Calculations on a nanosheet of VSe2 (+1.5% biaxial strain in its plane) with DFT (PBE) (remark: not the ground state) yield a computed band gap Eg of 0.00 eV.
With DFT-LDA, we obtain for NbMo3Se8 (Pm) (remark: doubtful: it includes the strain energy of another functional's geometry) an E_form of -0.65 eV per atom.
With rev-vdW-DF2, we obtain for Au3In2Ag (C2/m) (at 6 GPa) a density of states within about 0.2 eV of the Fermi energy of 0.284 states/eV per atom.
When unstrained Ag2MnSnS4 (monoclinic) is measured, the band gap is 2.0 eV. With DFT (PBEsol), we obtain for Ag2MnSnS4 (I-42m) (+2% biaxial strain in the (001) plane, other dimensions held) a computed band gap Eg of 0.00 eV.
With PET-OMat-S (machine-learned potential), we obtain for CuCrS2 (R3m) (remark: without LO-TO splitting) a maximum zone-center phonon frequency (no LO-TO splitting) of 395 cm^-1.
With PBE+D3(BJ), we obtain for ordered AlAs0.5Sb0.5 (R3m) (-0.75% biaxial strain in the (0001) plane) a computed smallest direct gap of 0.522 eV.
With MACE-MPA-0 (machine-learned potential), we obtain for In4Al2N5P (P3m1) a lowest Γ-point phonon frequency excluding acoustic modes (imaginary reported as negative) of 44.30 cm^-1.
Calculations on TiNbCN (R3m) with DFT (PBEsol) yield a volume per atom of 10.2 Å³ per atom.
Calculations on Na4AgCoO4 (Pmn21) with PBE+U yield an E_form of -1.34 eV per atom.
Calculations on CdZnGe2O6 (R3) with AM05 yield a computed band gap Eg of 1.86 eV.
Experiment gives Li2SrSnS4 (I-42m) at ambient pressure a volume of 21.94 Å³/atom (296 K, diffraction). Calculations on Li2SrSnS4 (I-42m) (at 3 GPa) with PET-OMat-S (machine-learned potential) yield a volume per atom of 21.2 Å³ per atom.
With HSE06@PBE, we obtain for PbCdSe2 (R3m) a computed band gap Eg of 1.66 eV.
Calculations on AgIn (P4mm) (started as Cmm2) with DFT (PBE) yield a total-energy difference E − E_P4mm of 0.00 meV/atom.
With PET-OMat-S (machine-learned potential), we obtain for Zr6MnTe2 (P-62m) (-1.5% biaxial strain in the (10-10) plane) a volume per atom of 21.0 Å³ per atom.
With DFT (PBE), we obtain for InAl2N3 (Cm) (+2.4% biaxial strain in the (010) plane) a computed band gap Eg of 1.26 eV.
With r2SCAN meta-GGA, we obtain for ordered ZnSe0.4Te0.6 (C2/m) a volume per atom of 21.9 Å³ per atom.
Calculations on Ba2BiNbO6 (P4/mmm) with DFT-LDA yield a density of states within about 0.2 eV of the Fermi energy of 0.121 states/eV per atom.
Calculations on CsCoHfO4 (Imm2) with r2SCAN meta-GGA yield a maximum site-projected spin moment of 2.910 Bohr magnetons.
With PBE+U, we obtain for SrCrFeO4 (Cmc21) an E_form of -2.23 eV per atom.
With DFT (PBE), we obtain for Zr2NTe (Pmm2) (+3% biaxial strain in the (100) plane) a density of states within about 0.2 eV of the Fermi energy of 0.798 states/eV per atom, an E_strained − E_unstrained of 24.30 meV/atom and a mean in-plane stress σ∥ (positive = tensile) of 5.731 GPa.
Calculations on 2H-MoTe2 (P63/mmc) with rev-vdW-DF2 yield a lowest Γ-point phonon frequency excluding acoustic modes (imaginary reported as negative) of 24.61 cm^-1.
With PET-OMat-S (machine-learned potential), we obtain for Ag2ClBr (R-3m) (-1.5% biaxial strain in the (0001) plane) a volume per atom of 23.2 Å³ per atom.
With PBE+D3, we obtain for CuPt-type GaAs0.5Sb0.5 (on the lattice of Al2AsSb) (remark: without LO-TO splitting) a maximum zone-center phonon frequency (no LO-TO splitting) of 250 cm^-1.
With GFN1-xTB (tight binding), we obtain for HfTi4C2N3 (Imm2) (+2% biaxial strain in the (001) plane) an E_strained − E_unstrained of 10.65 meV/atom and a mean in-plane stress σ∥ (positive = tensile) of 8.093 GPa.
Calculations on ScAlO3 (R3c) with MACE-MPA-0 (machine-learned potential) yield a lowest Γ-point phonon frequency excluding acoustic modes (imaginary reported as negative) of 224.8 cm^-1.
With DFT (PBE), we obtain for KNbO3 (Amm2) (-2.25% biaxial strain in the (100) plane) a computed band gap Eg of 1.52 eV.
With HSE06 hybrid DFT, we obtain for stannite Cu2CdSiTe4 (I-42m) (at 8 GPa) a computed smallest direct gap of 1.557 eV.
Calculations on Li2Ni2MnO6 (C2) with PBE+U yield a volume per atom of 9.6 Å³ per atom.
Calculations on Zn2GaIn3O8 (Cm) with DFT (PBE) yield a ρ of 6.252 g/cc, a mean nearest-neighbour distance of 2.026 Å, a lattice parameter along the a axis of 17.73 Å, a unit-cell edge length b of 3.416 Å, a unit-cell parameter c of 5.937 Å and a cell angle beta (conventional cell) of 96.24 degrees.
With DFT (PBEsol), we obtain for CaAl2ZrO6 (P4/mmm) a harmonic mean of the directional hole effective masses of 0.766 m₀.
Calculations on CsTlTiH6 (P3m1) with DFT (PBE) (remark: doubtful) yield an average electron effective mass of 3.05 m₀.
Calculations on a nanosheet of InSbSe3 with HSE06@PBE (remark: doubtful) yield an EA of 4.32 eV.